First-principles data

compound  symmetry  system  functional  remark  volume per atom [Å^3/atom]  experiment
2H-SiC  P63mc  +2.4% uniaxial strain along [1-100]  EDIP (force field)  -  10.5  unstrained SiC (P63mc): volume 10.34 Å³/atom (diffraction)
NaCu2  Fd-3m, cubic  -  AM05  -  15.2  -
Ni2Si  Fm-3m  -  LDA  -  11.7  Ni2Si (P63/mmc): volume 10.51 Å³/atom (diffraction)
cadmium dolomite (MgCdC2O6)  -  -  PET-OMat-S (machine-learned potential)  -  10.8  volume 10.30 Å³/atom (diffraction)
ilmenite-type LiAsO3  R-3, rhombohedral  ε_biax = -1.6% in the (0001) plane  PET-OMAD-S (machine-learned potential)  -  9.5  unstrained LiAsO3 (R-3): volume 9.48 Å³/atom (diffraction)
Rh  -  -  revPBE  -  14.2  volume 13.75 Å³/atom (diffraction)
NdAuPb  P-3m1, trigonal  -  SevenNet-0 (machine-learned potential)  -  28.4  -
CoNi3Si4  Pmc2_1, orthorhombic  ε_biax = +2.4% in the (001) plane  GFN1-xTB (tight binding)  doubtful: it relaxed to a cell whose proportions differ from the given one's by over 8%  13.7  -